{"compound": "IrPt8Zn2Al", "space_group": "P4/mmm", "system": "(001) surface", "method": "DFT-r2SCAN", "specific surface energy [J/m^2]": 1.8}
{"compound": "FeCr2O4", "space_group": "I41/amd, #141", "method": "DFT-r2SCAN", "E_form [eV atom⁻¹]": -2.1, "experimental value": "FeCr2O4 (cubic, Fd-3m): formation enthalpy -1454 kJ/mol"}
{"compound": "CaMgInSiSb", "space_group": "P3m1, #156", "method": "r²SCANh", "calculated minimum direct band gap [eV]": 0.63, "crystallographic density D_x [g/cm3]": 4.18, "ΔE vs. competing phases [meV/atom]": 95}
{"compound": "Ca2SnTe3", "space_group": "P-3m1, #164", "system": "(0001) surface plane", "method": "r²SCAN+rVV10", "specific surface energy [J/m^2]": 0.4}
{"compound": "Ag3TaTe4", "space_group": "Pm, #6", "system": "without spin polarization", "method": "DFT-r2SCAN", "E_form [eV atom⁻¹]": -0.1}
{"compound": "Na5B6C2N4", "space_group": "P-3", "method": "r²SCAN+rVV10", "E_form [eV atom⁻¹]": -0.7}
{"compound": "Ba4Pt6O19", "space_group": "I23", "system": "(100) surface", "method": "DFT-r2SCAN", "specific surface energy [J/m^2]": 1.2}
{"compound": "TlBaMg2VO4(PO4)2", "space_group": "P-3, #147", "method": "DFT-HSE06", "calculated band gap [eV]": 3.8}
{"compound": "Ba4La2Cu5TaO14", "space_group": "P4/mbm", "method": "DFT-PBEsol", "remark": "the magnetic order is undecided", "magnetization M [μ_B/atom]": 0.0}
{"compound": "Ac4AsP3", "space_group": "Pm-3m", "method": "r²SCANh", "magnetization M [μ_B/atom]": 0.0}
{"compound": "MnO2", "space_group": "Pnma, #62", "method": "r²SCAN+rVV10", "maximum local moment m_max [μB]": 2.45, "saturation magnetization [T]": 0.00, "energy of the lowest non-ferromagnetic order relative to the ferromagnetic state [meV per magnetic atom]": -54, "experimental value": "MnO2 (P42/mnm): ordered moment 2.34 μB (for Mn)"}
{"compound": "MgO", "space_group": "P-6m2", "method": "DFT-r2SCAN", "cell volume per atom [Å³ per atom]": 9, "experimental value": "MgO (Fm-3m): volume 9.28 Å³/atom (77 K, diffraction)"}